In5As3S3 (Cm); the Wannier-Mott model (on r2SCAN's masses and permittivity) (remark: by the Wannier-Mott model); calculated Eb of the optical-gap exciton: 0.02 eV
Sr(N3)Cl (P21/m); an estimate of Ce³⁺'s light (r2SCAN+U ΔSCF and a learned potential's force constants); estimated Stokes shift of the Ce³⁺ emission: 0.39 eV; estimated FWHM of each of the two Ce³⁺ emission bands at 300 K: 249 meV
Nb6Si5 (Ibam), (031) surface; r²SCAN; surface energy per unit area: 2.16 J/m²
Ti6C2O (P42/mnm); r²SCAN; net spin moment: 0.00 μ_B/atom
K2TeSe3 (P21/c); r2SCAN+rVV10; enthalpy of formation: -0.83 eV/atom
CaYIO6 (P-31c); r²SCAN; calculated density: 4.63 g/cm^3; energy relative to competing phases: 41 meV per atom; E_coh per atom: 4.79 eV/atom
GaAl2N3 (Cm); HSE; calculated direct gap Eg^dir: 4.68 eV; calculated fundamental gap including spin–orbit effects: 4.67 eV; vs experiment: GaAl2N3 (alloy, P63mc): band gap = 4.87 eV (film, optical transmittance and reflectance)
Zr2TiTe4 (C2/m); r2SCAN+rVV10; net spin moment: 0.00 μ_B/atom
LaMgGa3 (I-4m2), spin-unpolarized; r2SCAN+rVV10; V/N: 20.9 Å³/atom
Ca5Pd2Sb (I4/mcm), (001) surface plane; RPBE (remark: on the Sb side of (001), with the saddle 0.17 eV below the gas); activation barrier Ea for dissociating gaseous H2S on the surface, calculated with the RPBE functional: 0.00 eV
Mg4HgS5 (R3m); r2SCAN+rVV10; V/N: 23.1 Å³/atom
Na3HfNbSi3O12 (Cc); HSE; calculated direct gap Eg^dir: 4.77 eV
Ti2In2N (R-3m), temperature: 1600; PET-MAD, by classical dynamics; average coefficient of linear thermal expansion between 300 K and 1600 K from MD simulations using a universal machine-learning potential: 12.3 ×10⁻⁶ K⁻¹
SmZn2Ga2 (I4/mmm); r²SCAN (remark: 4f levels left out); calculated band gap Eg: 0.00 eV
kesterite Ag2ZnGeS4, neutral Zn vacancy (V_Zn), Zn-rich limit; r²SCAN; formation energy: 3.49 eV
Cu3O2F2 (P21/c); r²SCAN; net spin moment: 0.00 μ_B/atom
BaPd3Cu2 (P6/mmm), face: (0 0 1); r²SCAN; weighted surface energy γ̄ (Wulff shape): 1.26 J/m²; dominant facet family's share of the equilibrium crystal shape (ECS) area: 28 %; Wulff shape flatness: 1; elongation of the equilibrium morphology: 1.17; Wadell sphericity of the Wulff polyhedron: 0.98; formation energy of a 5-nanometer particle: -0.207 eV/atom
AlSiTe (R-3m); HSE06+D3; enthalpy of formation: -0.26 eV/atom
LiCr3O8 (C2/m); HSE; V/N: 12.0 Å³/atom
BaGeTeO6 (P-6c2), gap: HSE06, wavelength: 589, thickness: 500; r2SCAN with spin-orbit coupling, by independent particles and with the shift to HSE06's gap, at 589 nm; refractive index n at 589 nm with SOC (below the direct band gap): 1.81; birefringence at 589 nm (if below the direct band gap, with SOC): 0.024
Sc7V9O24 (P1); r2SCAN+U; shear elastic modulus: 84 GPa; tensile modulus: 222 GPa
Cd3BeTe4 (P-43m); G0W0 with spin-orbit coupling; calculated band gap Eg: 2.13 eV
MgZnGeS4 (I-4); r²SCAN; V/N: 21.8 Å³/atom
Ru3Rh4 (I4/mmm); r²SCAN; mean E_vac for a set of vacancies: 2.10 eV
CsUVO6 (P21/c); r2SCAN+rVV10; incompressibility: 45 GPa
Nd2Fe15Co2 (R-3m); r²SCAN; minimum anti-site pair energy: -0.42 eV
MoPt3Si4 (Pnma), (013) surface plane; GGA-PBEsol; vacuum work function: 4.79 eV
YZr4N (C2/c), (100) surface; r²SCAN; r²SCAN adsorption energy of H: -1.27 eV
Sr2Pt4In3 (Cmce), metal: Sr; r²SCAN; reduction potential vs. Sr: 0.64 V; Q_red (first step, Sr uptake): 19 mAh/g; oxidation potential vs. Sr metal: 0.78 V; theoretical Sr capacity of the first oxidation plateau: 19 mAh/g
Mn10Sn3Ge3 (P-62m), (10-10) surface; r²SCAN; vacuum work function: 4.55 eV
Ti4VSn2Si (I4/mcm); r2SCAN+rVV10; net spin moment: 0.00 μ_B/atom
CaPbCl4 (C2/m); the RPA on parting layers (on PBEsol's orbitals, with r2SCAN+rVV10's spacing and relaxation); exfoliation energy per unit area at the RPA level: 9.5 meV/Å^2